Calculated properties

Within r2SCAN+rVV10, the trigonal Pb$_2$BO$_3$I(0001) surface (P321) is found to have an ionization potential (semilocal DFT) of 6.55 eV and an electron affinity χ from a semilocal functional of 3.25 eV.
Within r2SCAN, K2SrBr3Cl (Pnnm) is found to have a volume of 36 Å^3/atom.
trigonal lithium lead fluoride Li$_2$PbF$_6$ (P$\bar{3}$1m) was studied in r2SCAN+rVV10, where its m$_h$* along the heaviest direction equals 15.81 m0, its vertical energy spacing from the valence band edge to the next band below equals 0.44 eV, its smallest splitting between the lowest and next conduction bands near the conduction band minimum equals 5.00 eV and its smallest separation ΔE$_{min}$ to the next band for near-edge hole states equals 0.00 eV.
calcite CaCO$_3$ was studied in r2SCAN+U, scaled to measurement, where its r²SCAN+U emission energy E$_{em}$ of Mn²⁺ equals 1.99 eV.
Within r2SCAN+rVV10, CaThIr (Cmcm) is found to have a volume of 30 Å^3/atom.
Within r2SCAN+rVV10, Ca3OsC (Pmmm) is found to have a volume of 26 Å^3/atom.
Within PBE, a Σ5(310) boundary in copper decorated with boron and vanadium is found to have a work per unit area to separate the interface into two free surfaces of 2.94 J m⁻², a grain boundary segregation energy of -1.13 eV per solute, an embrittling potency of -0.362 eV per solute and a segregation energy for the most loosely bound solute of -0.934 eV.
orthorhombic barium scandium selenide BaSc$_2$Se$_4$ (Pnma) was studied in an optimally tuned hybrid (PBE-based), where its tuned amount of Fock exchange in the short range equals 36.8 % and its spread Ω of the Wannier function used in the optimal tuning equals 2.75 Å².
the tetragonal intermetallic CaHf$_2$Pd$_2$(0 0 1) surface (I4/mmm) was studied in r2SCAN, where its work function Φ equals 1.9 eV.
Within PBE, tetragonal strontium iridium boride SrIr$_2$B$_2$ (I4/mmm) is found to have a volume of 16 Å^3/atom. In experiments on SrIr2B2 (Fddd), the volume is 15.19 Å³/atom (diffraction).
Within LDA, tetragonal strontium oxide SrO$_2$ (I4/mmm) (compare: structure) is found to have a calculated E$_g$ (LDA) of 2.53 eV.
the trigonal cobalt nickel silicide Co$_5$Ni$_{26}$Si$_{12}$(0001) surface (P321) was studied in learned potential, on a structure that it relaxed and DFT didn't, where its ΔE_C* (MLFF energy and relaxation, not DFT-relaxed) equals 2.27 eV, its ΔE_O* (MLFF energy and relaxation, not DFT-relaxed) equals 0.12 eV and its ΔΔE_ads(C − O) with both relaxation and energies from a machine-learning interatomic potential and no DFT relaxation equals 2.15 eV.
LiSi11BO24 (P1) was studied in r2SCAN, where its r2SCAN-calculated ε$_{inf}$ equals 1.77.
Within PBEsol, orthorhombic intermetallic Tb$_2$Mg$_3$Ni$_3$ (Cmmm) (remark: 4f moments left out) is found to have a net spin moment of 0.0 μ_B/atom.
tetragonal Ag$_2$BaSiSe$_4$ (I$\bar{4}$2m) was studied in r2SCAN, where its net spin moment equals 0.0 μ_B/atom.
Li2InGaS4 (P21) was studied in r2SCAN, where its volume equals 21 Å^3/atom.
Within r2SCAN+rVV10, the tetragonal lanthanum nickel silicide LaNiSi(1 1 0) surface (I4$_1$md) (NM calculation) is found to have an E$_{surf}$ of 1.4 J m⁻².
Within r2SCAN, orthorhombic calcium dysprosium silicide CaDySi (Pnma) is found to have an E$_{form}$ of -0.5 eV per atom.
Within r2SCAN, β-AlGaO$_3$ is found to have a hydrogenic donor ionization energy E$_D$ of 67.99 meV, an a$_B$* of a hydrogen-like donor of 11.1 Å and an ε$_{static}$ (point-charge screening) of 9.5.
the cation-first AlInP$_2$/GaInAs$_2$ interface with GaInAs$_2$ under +0.25% strain was studied in PBEsol, where its barrier layer strain (absolute value) equals 3.77 %.
rhombohedral intermetallic Ca$_3$Au$_2$ (R$\bar{3}$) was studied in PBE, where its density ρ equals 6.04 g/cc, its energy relative to competing phases equals -6 meV/atom, its cohesive energy (E$_{coh}$) equals 3.09 eV per atom and its density of states at the Fermi level equals 0.55 per eV per atom.
tetragonal NaSiBO$_4$ (I$\bar{4}$) was studied in r2SCAN, where its r2SCAN-calculated ε$_{inf}$ equals 2.46.
Within r2SCAN, the tetragonal strontium nickel silicide SrNiSi$_3$(1 0 0) surface (I4mm) (NM calculation) is found to have an E$_{surf}$ of 0.9 J m⁻².
MoSi2-type CuHf$_2$ was studied in r2SCAN+rVV10, where its net spin moment equals 0.0 μ_B/atom.